VSnO$_4$ in Cmmm, #65 was studied in HISS, where its volume per atom equals 10.6 A^3/atom. Within r²SCAN, Sc3Au2CuZn3 in P-62m is found to have a volume per atom of 17.4 A^3/atom. Within PBEsol, Al$_5$InGa$_2$P$_2$As$_6$ in Cm, #8 is found to have a volume per atom of 22.8 A^3/atom. Within r²SCAN, BaSrBi in P4/nmm is found to have a volume per atom of 42.8 A^3/atom. Within r²SCAN, Ga2PSb in C2/m is found to have a volume per atom of 20.1 A^3/atom. Within PBEsol, monoclinic Ba$_2$BiSbO$_6$ is found to have a volume per atom of 15.6 A^3/atom. Experimentally, it has a volume of 15.54 Å³/atom (diffraction). Within PBEsol, SrY$_2$S$_3$ in P$\bar{3}$m1, #164 is found to have a volume per atom of 22.0 A^3/atom. Ca$_2$SnTe$_3$ in P$\bar{3}$m1, #164 was studied in PET-OMat-S (machine-learned potential), where its volume per atom equals 33.1 A^3/atom. Within LDA, KNaSr$_2$Br$_6$ in R3, #146 is found to have a volume per atom of 33.5 A^3/atom. Within r²SCAN, Fe$_3$CoNi$_3$ in R3m, #160 is found to have a volume per atom of 11.2 A^3/atom. Zr2O2TeS in Cm was studied in r²SCAN+D3(BJ), where its volume per atom equals 18.2 A^3/atom. KNi$_2$TeSe in Cmcm, #63 was studied in HISS, where its volume per atom equals 21.9 A^3/atom. Cu$_2$InAlTe$_4$ in I$\bar{4}$2m, #121 was studied in HSE06, where its volume per atom equals 29.0 A^3/atom. Within r²SCAN, PtNiRu$_2$ in P4mm, #99 is found to have a volume per atom of 13.2 A^3/atom. Within PBEsol, ZnAlPS in Cm, #8 is found to have a volume per atom of 19.8 A^3/atom. Within r²SCAN, Hg$_4$SSe$_3$ in Amm2, #38 is found to have a volume per atom of 28.8 A^3/atom.